DFT results

crystal	space group	system	method	remark	result	experimental value
LaSnPb$_2$	P4/mmm	-	DFT (PBE)	-	isotropic aggregate V$_S$ 1.522 km/s; θ$_D$ from elastic constants 163.3 K	-
ordered Ga$_{0.25}$Al$_{0.75}$P$_{0.25}$Sb$_{0.75}$	Cm	-	PET-MAD-S 1.6 (machine-learned potential)	-	heat of formation -0.3 eV per atom	-
rhombohedral Bi2Se3	R-3m	sheet, 2 layers	PBE+D3(BJ)	-	valence band maximum below the vacuum level 5.6 eV	-
(110)-oriented zinc-blende gallium phosphide surface	-	7.8 Å thick film	hybrid DFT (HSE06)	-	calculated electronic band gap 2.0 eV	bulk GaP (F-43m): band gap 2.26 eV (300 K)
(0001)-oriented ScInO$_3$ surface	R-3	14.3 Å thick film	DFT (PBEsol)	-	valence band maximum below the vacuum level 6.3 eV	-
RuCuAl4	R-3m	-	MS2	-	D(E) averaged from about 0.4 eV below to about 0.4 eV above E$_F$ 0.384 states/eV per atom	-
ordered W$_{0.5}$Mo$_{0.5}$STe	Pm	2D slab, 2-layer	DFT-LDA	-	E$_{vac}$ − E$_F$ 5.1 eV	-
graphite (C)	P63/mmc	sheet, 4 layers	rev-vdW-DF2	-	nearest-neighbor distance averaged over all atoms 1.425 angstrom; vertical distance between the top and bottom atoms 9.993 angstrom; mean layer spacing 3.331 angstrom	-
MnFePtNi$_9$	Amm2	-	SCAN	doubtful: it includes the strain energy of another functional's geometry	alloy formation enthalpy from the Cmmm parent compounds Mn$_2$PtNi$_9$ and Fe$_2$PtNi$_9$ -1.042 meV atom⁻¹	-
(001)-oriented Ti$_2$Pd$_3$ surface	Cmcm	9.3 Å thick film	DFT (PBE)	-	E$_{vac}$ − E$_F$ 4.3 eV	-
In3GaS6	R3	Sn substituting for In (site 3 of 3), 1 in 9	DFT (PBEsol)	-	substitution energy E$_{sub}$ 0.8 eV	-
ordered NaCl$_{0.5}$Br$_{0.5}$	R-3m	neutral Na-on-Br antisite (NaBr), 28-atom supercell, elemental reference states	PET-OMat-S+D3(BJ) (machine-learned potential)	-	formation energy E$_f$ 5.4 eV	-
GaAl2P2As	P1	neutral P vacancy (site 2 of 4), 24-atom cell, from the pure elements	DFT (PBE)	-	formation energy E$_f$ 3.6 eV	-
NbMoCN	P3m1	-	SevenNet-0 (machine-learned potential)	-	heat of formation -0.4 eV per atom	-
gallium selenide (GaSe)	-	2D slab	DFT (PBEsol)	-	lattice constant a 3.758 angstrom; lattice parameter b 9.852 angstrom; vertical distance between the top and bottom atoms 3.227 angstrom	-
Fe2SSe	P4mm	sheet, 3 layers	rev-vdW-DF2	doubtful	D(E) averaged from about 0.2 eV below to about 0.2 eV above E$_F$ 0.621 states/eV per atom	-
RuNiSi$_2$	P2$_1$	-	MACE-MPA-0 (machine-learned potential)	-	frequency of the lowest Γ-point optical mode (negative values denote imaginary frequencies) 105.6 cm-1	-
GaAlInP3	P3m1	Zn substituting for Al, 1 in 4	PBE+D4	doubtful: it includes the strain energy of another functional's geometry	substitution energy E$_{sub}$ 1.3 eV	-
bismuth telluride (Bi$_2$Te$_3$)	R-3m	-	vdW-DF-C09	-	calculated electronic band gap 0.3 eV	band gap 0.14 eV (rhombohedral, ceramic, 300 K, FTIR optical absorption)
(11-20)-oriented ordered AlP$_{0.5}$As$_{0.5}$ surface	R3m	7.9 Å thick film	DFT (PBEsol)	-	surface energy 0.9 J m-2	-
AlB2-type yttrium diboride	-	neutral B monovacancy (VB), 36-atom supercell at -1% equibiaxial strain parallel to (0001), Y-rich growth conditions	DFT (r2SCAN)	doubtful: it includes the strain energy of another functional's geometry	formation energy E$_f$ 1.6 eV	-
ordered Sn$_{0.25}$Ge$_{0.75}$Te	Cm	neutral Sn monovacancy (VSn), 32-atom supercell, elemental reference states	LAK	doubtful: it includes the strain energy of another functional's geometry	formation energy E$_f$ -0.4 eV	-
ZnSnS2	R3m	-	MACE-MPA-0 (machine-learned potential)	doubtful: it includes the strain energy of another functional's geometry	heat of formation -0.5 eV per atom	-
(0001)-oriented hexagonal close-packed ruthenium surface	-	8.6 Å thick film	r2SCAN+rVV10	-	D(E) averaged from about 0.2 eV below to about 0.2 eV above E$_F$ 1.162 states/eV per atom	-
(010)-oriented Na$_2$CoGaO$_4$ surface	C2/m	7.3 Å thick film	r2SCAN+rVV10	-	surface energy 1.9 J m-2	-
ScGe2SbS5	P3m1	sheet, 1 layer	DFT-LDA	doubtful	valence band maximum below the vacuum level 6.7 eV	-
calcite-type sodium nitrate	-	-	DFT (r2SCAN)	-	lattice constant a 5.075 angstrom; unit cell dimension c 16.39 angstrom	a = 5.071, c = 16.818 Å (calcite type (NaNO3 structure), hexagonal cell, 296 K)
GeCrTe$_3$	R-3	2D slab, thickness 1 layer	r2SCAN+rVV10	-	valence band maximum below the vacuum level 5.0 eV	-
rock-salt HfN	Fm-3m	-	rev-vdW-DF2	doubtful: it includes the strain energy of another functional's geometry	heat of formation -2.0 eV per atom	formation enthalpy -373.6 kJ/mol (298 K, Kubaschewski thermochemical tables)
MgZn$_5$O$_6$	Cm	-	DFT (r2SCAN)	-	heat of formation -1.8 eV per atom	-
PbSnBr4	C2/m	sheet, 2 layers	rev-vdW-DF2	-	calculated electronic band gap 2.2 eV	-
(010)-oriented Ca$_2$Si$_2$As$_3$Br$_3$ surface	Cm	8.2 Å thick film	DFT-LDA	-	E$_{vac}$ − E$_{CBM}$ 4.4 eV	-